First-principles data

| compound | space group | case | theory | calculated smallest direct gap [eV] | lab value |
|---|---|---|---|---|---|
| Zr3S3SeTe2 | Cm | - | r2SCAN+D3(BJ) | 0.649 | - |
| monoclinic Ca2InSbO6 | C2/m | under biaxial strain of -0.8% in the (100) plane | HSE06 hybrid DFT | 4.099 | unstrained Ca2InSbO6 (P21/c): band gap 4.5 eV (powder, diffuse reflectance) |